Calculated properties

Q: What does r2SCAN give for LuOs2Si2 (space group I4/mmm, #139) ((100) plane strained biaxially by +3%)?
A: The volume is 16.9 Å³/atom.

Q: What does PBEsol give for Ta (space group Im-3m) (at 3 GPa)?
A: The volume is 17.4 Å³/atom.
In the lab, Ta (Im-3m) at ambient pressure shows a volume of 18.01 Å³/atom (diffraction).

Q: What does PET-OMat-S (machine-learned potential) give for LiLu4GaS8 (space group F-43m)?
A: The volume is 23.0 Å³/atom.

Q: What does PBE give for Au3PdSn4 (space group P2/m)?
A: The volume is 23.0 Å³/atom.

Q: What does PBEsol give for ordered Rb0.4K0.6Cl (space group C2/m, #12) ((001) plane strained biaxially by -2%)?
A: The volume is 26.8 Å³/atom.

Task: estimate the rev-vdW-DF2 result for Sn4S3Se4Te (space group P3m1) (-1.5% uniaxial strain along [0001]).
Answer: volume 25.4 Å³/atom

Q: What does LDA give for AsAlNP (space group R3m)?
A: The volume is 16.0 Å³/atom.

Q: What does PET-OMat-S (machine-learned potential) give for GeScSbS4 (space group I-4m2, #119)?
A: The volume is 22.3 Å³/atom.